First-principles data

Experimentally, InSb2Se4Br (C2/m) has a volume of 27.35 Å³/atom (293 K, diffraction). With r²SCAN+rVV10, we obtain for InSb<sub>2</sub>Se<sub>4</sub>Br (space group No. 12) a volume per atom of 27.7 Å³/atom.
Calculations on La<sub>2</sub>RuOs<sub>3</sub> (space group No. 166) with DFT-PBEsol yield a volume per atom of 18.7 Å³/atom.
Calculations on KSeO<sub>2</sub>Cl (space group No. 11) with r²SCAN+rVV10 yield a volume per atom of 21.3 Å³/atom.
With rev-vdW-DF2, we obtain for MgBe2Br6 (space group C2/m) a volume per atom of 24.6 Å³/atom.
With DFT-r2SCAN, we obtain for Na<sub>2</sub>PdPtH<sub>6</sub> (space group No. 225) a volume per atom of 9.3 Å³/atom.
With DFT-r2SCAN, we obtain for Ra<sub>3</sub>Ba (space group No. 194) a volume per atom of 71.4 Å³/atom.
Experimentally, SbBr3 (P212121) has a volume of 34.39 Å³/atom (diffraction). With r²SCAN+rVV10, we obtain for SbBr3 (space group Cmcm) a volume per atom of 28.5 Å³/atom.
With r²SCAN+rVV10, we obtain for In<sub>2</sub>(CH<sub>3</sub>)<sub>4</sub>(B<sub>12</sub>H<sub>12</sub>) (space group No. 12) a volume per atom of 8.8 Å³/atom.
Calculations on Ba2AgSb (space group Fm-3m) with r²SCAN+rVV10 yield a volume per atom of 35.2 Å³/atom.
With DFT-r2SCAN, we obtain for ScHfRu<sub>2</sub> (space group No. 225) a volume per atom of 16.5 Å³/atom.
Calculations on Cs2NbSbO6 (space group P21/m) with DFT-r2SCAN yield a volume per atom of 20.3 Å³/atom.
Measurements on ZrB2 (P6/mmm) find a volume of 10.18 Å³/atom (diffraction). With DFT-r2SCAN, we obtain for AlB2-type ZrB2 (space group P6/mmm) a volume per atom of 10.3 Å³/atom.
With r²SCAN+rVV10, we obtain for BaUO<sub>4</sub> (space group No. 166) a volume per atom of 14.8 Å³/atom.
When CsZn4As3 (P4/mmm) is measured, the volume is 23.08 Å³/atom (200 K, diffraction). Calculations on CsZn4As3 (space group P-43m) with DFT-r2SCAN yield a volume per atom of 26.4 Å³/atom.
In the lab, Y3Ni2 (P41212) shows a volume of 23.09 Å³/atom (diffraction). Calculations on Y3Ni2 (space group R-3) with DFT-r2SCAN yield a volume per atom of 22.5 Å³/atom.
Experimentally, LiSn (P2/m) has a volume of 20.53 Å³/atom (diffraction). Calculations on LiSn (space group No. 221) with r²SCAN+rVV10 yield a volume per atom of 19.8 Å³/atom.